## (100) CaZrIr2Al surface (I-4m2, tetragonal), slab thickness = 4.2 Å
DFT-PBEsol results
computed band-gap energy: 0.0 eV

## SrPtZn (Pnma)
DFT (LDA) results
computed band-gap energy: 0.0 eV

## (100) ZrSnS4 surface (P2_1, monoclinic), slab thickness = 12.5 Å
HSE12 results
computed band-gap energy: 1.6 eV

## IrB, (11-20) film, about 14 Å thick, with Ru for the outermost Ir
DFT-HSE06 results
computed band-gap energy: 0.0 eV

## (11-20) Au3Ag2In surface (P-6m2, hexagonal), slab thickness = 7.4 Å
DFT-r2SCAN results
computed band-gap energy: 0.0 eV

## wolframite InNbO4
DFT (LDA) results
computed band-gap energy: 3.1 eV

## GdVO4, slab model of the (100) surface, t ≈ 7 Å, outermost O atoms replaced with Se
HISS results
computed band-gap energy: 2.0 eV

## CsNa2Ag3P2 (C2/m, monoclinic)
r2SCANh results
computed band-gap energy: 1.3 eV

## Hf2Pt2S3Se5 (Cm, monoclinic)
sX-LDA results
computed band-gap energy: 0.7 eV

## CaLaS2 (P4/mmm), (110) surface, 17.2 Å film
HISS+SOC results
computed band-gap energy: 0.0 eV

## (010) CaLaNiCu surface (Amm2, orthorhombic), slab thickness = 7.9 Å
DFT-PBEsol results
computed band-gap energy: 0.0 eV

## wolframite-type ScNbO4 (P2/c), (110) surface, 3.7 Å film
HSE12s results
computed band-gap energy: 5.2 eV
measured: bulk ScNbO4 (monoclinic wolframite-type, P2/c): band gap = 4.8 eV (powder, UV-vis diffuse reflectance)